Computed values

r2SCAN gives Fr₂CuAgTiS₄ (C222, orthorhombic) an atomic volume of 27.5 Å³/atom.
HISS gives MnPt5 (Cmmm) (-2% biaxial strain in the (010) plane) an atomic volume of 14.8 Å³/atom.
HSE06 predicts that ScSi₂ (P2₁/m, monoclinic) has an atomic volume of 16.7 Å³/atom. Experiment gives ScSi2 (P6/mmm) a volume of 14.97 Å³/atom (diffraction).
HSE06 gives NiAuAgIn₂ (P3m1, trigonal) an atomic volume of 19.2 Å³/atom.
HSE12s gives Si₃C (P3̄m1, trigonal) an atomic volume of 14.6 Å³/atom.
PBEsol gives In₃GaAs₃Sb (Pm, monoclinic) an atomic volume of 28.3 Å³/atom.
r2SCAN gives Cd₃Mg₂S₄Se (R3m, rhombohedral) an atomic volume of 25.0 Å³/atom.
PBEsol gives CaScTaAu₂ (I4̄m2, tetragonal) an atomic volume of 22.3 Å³/atom.
PBEsol+D3(BJ) predicts that η-AuSn4 (Ccce) (+1.6% uniaxial strain along [001]) has an atomic volume of 24.0 Å³/atom. In experiments on unstrained AuSn4 (Aea2), the volume is 24.84 Å³/atom (diffraction).
OFR2 predicts that BaPdZn₂ (R3̄m, rhombohedral) (ε_biax = +1.2% in the (0001) plane) has an atomic volume of 23.9 Å³/atom.
LDA gives CuAl4 (R-3m) an atomic volume of 14.5 Å³/atom.
LDA predicts that ScNbS4 (P2/c) has an atomic volume of 19.8 Å³/atom.
HSEsol+SOC gives Rh₄Sn₃Pb₅ (P4̄3m, cubic) (-1.2% [110] uniaxial strain) an atomic volume of 21.9 Å³/atom.
PET-MAD-S 1.6 (machine-learned potential) gives Ag₅Sn (C2, monoclinic) an atomic volume of 18.3 Å³/atom.
rigid-ion Morse (force field) gives LiScSn2O6 (R3) an atomic volume of 11.5 Å³/atom.
B1WC gives Ca₃AsIBr₂ (P4/mmm, tetragonal) an atomic volume of 30.4 Å³/atom.